Simulation summary

DFT (PBEsol) predicts that chi-Co3W ((10-10) biaxial strain, ε = +1.6%) has a net magnetic moment of 0.21 μB/atom.
hybrid DFT (HSE06) predicts that AuNiBa6 (space group P-31c) has a density of states within about 0.4 eV of the Fermi level of 0.762 states/eV per atom, a shear modulus (Hill average) of 7.81 GPa, a Young's modulus (Hill average) of 19.43 GPa, an elastic constant C11 of 22.64 GPa, an elastic constant C12 of 7.41 GPa and an elastic constant C13 of 6.50 GPa.
TPSS gives ZnSnPb5Se7 (space group R3m) (at 1.5 GPa) a calculated band gap of 0.00 eV.
optB88-vdW predicts that ordered Ge0.5Si0.5O2 (space group I4_1md) ((001) biaxial strain, ε = -1.5%) has a calculated band gap of 3.52 eV.
AM05 gives ordered MnAu5Al0.5In0.5 (space group I4/mmm) (alternating spin-up and spin-down (101) planes) a density of states within about 0.4 eV of the Fermi level of 0.472 states/eV per atom and a largest spin moment on one atom of 4.135 μB.
vdW-DF-C09 predicts that Sn3SrBa2O9 (space group Cmmm) has a volume of 14.2 Å³/atom.
Stillinger-Weber (force field) predicts that Hg2Cd3Se5 (space group R3m) has a volume of 27.9 Å³/atom.
DFT (r2SCAN) predicts that tetragonal triuranium silicide ((100) biaxial strain, ε = +2.4%) has a density of states within about 0.2 eV of the Fermi level of 1.950 states/eV per atom, an energy relative to the unstrained cell of 20.19 meV/atom and a mean in-plane stress, positive in tension of 6.828 GPa.
DFT (r2SCAN) gives ordered W0.5Mo0.5Ge0.5Si1.5 (space group P4mm) ((001) biaxial strain, ε = +2.25%) a volume of 14.3 Å³/atom.
hybrid DFT (HSE06) predicts that NiCoFe2Mn (space group Fmm2) (-1% uniaxial deformation along [010]) has a net magnetic moment of 2.35 μB/atom.
HSE06+D3(BJ) gives WSSe (space group P3m1) a calculated band gap of 1.23 eV. When WSSe (R3m) is measured, the optical gap is 1.84 eV (film, 1 layer, photoluminescence band centre).
DFT (r2SCAN) predicts that Rh8Nb (space group I4/mmm) has a reflectance at 589 nm of 67.80 %, a refractive index at 589 nm of 3.423, an extinction coefficient at 589 nm of 4.792, a refractive index at 193 nm of 0.702 and an extinction coefficient at 193 nm of 2.247.